Computed values

CdSn$_{2}$Te$_{3}$ (cadmium tin telluride) (P$\bar{3}$m1) by DFT (PBE) => average volume per atom 31.2 A^3/atom
wurtzite LiCl by PET-OMat-S (machine-learned potential) => average volume per atom 20.9 A^3/atom; vs observed: LiCl (Fm-3m): volume = 17.00 Å³/atom (diffraction)
Hf5CN4 (I4/m) by DFT (PBEsol) (remark: doubtful: it includes the strain energy of another functional's geometry) => formation energy from the elements -1.82 eV atom⁻¹
body-centered cubic Ga (Im$\bar{3}$m) by DFT (PBEsol) => density of states within about 0.2 eV of the Fermi energy 0.415 states/eV per atom
O3-VNaO$_{2}$, with the lattice vectors of NaCrO$_{2}$ by DFT (PBEsol) => average nearest-neighbour interatomic distance 2.103 Å, average distance from the V site to its 6 nearest neighbors 2.030 Å
Al$_{2}$InBSb$_{4}$ (P3m1) by r2SCAN meta-GGA => density of states within about 0.2 eV of the Fermi energy 0.058 states/eV per atom
Ta$_{2}$Nb$_{2}$WGe$_{5}$ (tantalum niobium tungsten germanide) (R$\bar{3}$m) by PET-OMat-S (machine-learned potential) => elastic stiffness coefficient c$_{44}$ 93.53 GPa, Poisson's ratio (Voigt–Reuss–Hill average) 0.395, aggregate compressional wave velocity V$_{P}$ 4.322 km/s, transverse elastic wave velocity in the polycrystal 1.804 km/s, Debye temperature from elastic wave velocities 231.3 K
Sc$_{5}$In$_{2}$N$_{7}$ (scandium indium nitride) (C2/m) by SevenNet-0 (machine-learned potential) => average volume per atom 11.9 A^3/atom
ZnCd$_{3}$S$_{2}$Se$_{2}$ (Cmm2) by r²SCAN+D3(BJ) => formation energy from the elements -0.81 eV atom⁻¹
Zn2SSe (P3m1), +1% biaxial strain in the (0001) plane by DFT (PBE) => ε$_{⊥}$ (normal to the (0001) plane) -0.575 %
dhcp Pd (P6$_{3}$/mmc), under biaxial strain of +3% in the (0001) plane by revPBE+SOC => theoretical band gap 0.00 eV; vs observed: unstrained Pd (phase not stated): band gap = 0 eV (a metal, no gap)
ZnMgSi$_{2}$O$_{6}$ (R3) by HSE06@PBE => theoretical band gap 6.65 eV